Computed values

1. NaLa2CsTe4 [P2/m], keeping the NaLa2TlTe4 lattice: GW (G0W0@PBE) calculated minimum vertical band gap 2.104 eV
2. ordered Sn0.6Si0.4 [Imm2]: r2SCAN (remark: without LO-TO splitting) top zone-centre optical mode 384 cm^-1
3. skippenite (Bi2Se2Te) [R-3m]: DD-r²SCANH calculated minimum vertical band gap 1.206 eV; vs lab value: Bi2Se2Te (alloy, R-3m): band gap 0.25 eV (ARPES at 10-80 K)
4. VInSbF6 [P3], +2% biaxial strain in (0001), no Poisson relaxation: SCAN+rVV10 maximum site-projected spin moment 2.658 Bohr magnetons